| Crystal | Symmetry | Case | lab value | Functional | Remark | Result |
|---|---|---|---|---|---|---|
| rock-salt titanium nitride | Fm$\bar{3}$m, cubic | point defect V$_\text{Ti}^{0}$, 32-atom cell, N-rich | - | PET-OMat-S (machine-learned potential) | - | formation energy -0.21 eV |
| Bi1 Sb1 Se3 | - | point defect V$_\text{Se}^{0}$ (next to 3 Bi and 3 Sb) in a sheet, 35-atom cell | - | WC | doubtful | electron affinity 4.75 eV |
| Al1 Ga2 N3 | P3m1, trigonal | - | Al1 Ga2 N3 (alloy, P63mc): band gap 4.09 eV (film, photoluminescence peak) | HSE06@PBE | - | calculated smallest direct gap 3.646 eV |
| Ge5 Si1 | Imm2, orthorhombic | - | - | PBEsol | - | volume 22.4 Å³/atom |
| (11$\bar{2}$0) As1 In3 P1 Sb1 surface | P3m1, trigonal | 8.7 Å film | - | PBE | - | electron affinity 3.67 eV |
| beta-Ge3N4 | P63/m | neutral N vacancy (site 2 of 2), 28-atom cell | - | LDA | doubtful | net spin moment of the cell 0.407 μB; largest spin moment on one atom 0.087 μB |
| CsRbTi4C2P2 | I4mm | - | - | r2SCAN | - | highest zone-centre vibration of the computed cell 607.0 cm⁻¹; energy of mixing from RbTi2CP and CsTi2CP in the P4mm structure 4.147 meV/atom |
| GeSi5N8 | Pm | neutral Ge-on-Si antisite (site 4 of 5), 28-atom cell, from the pure elements | - | PBEsol | - | formation energy 2.51 eV |